DFT results

With r2SCAN+rVV10, we obtain for C10H6O2N2F6 in P-1, No. 2 an average volume per atom of 9.6 Å^3/atom. As measured, it has a volume of 10.64 Å³/atom (294 K, diffraction).
With r2SCAN meta-GGA, we obtain for Ag14AuAs in Amm2, No. 38 an average volume per atom of 17.4 Å^3/atom.
With r2SCAN meta-GGA, we obtain for CrMnPt6 in P-6m2, No. 187 an average volume per atom of 15.0 Å^3/atom.
With r2SCAN meta-GGA, we obtain for RaPtH6 in R-3m, No. 166 an average volume per atom of 12.9 Å^3/atom.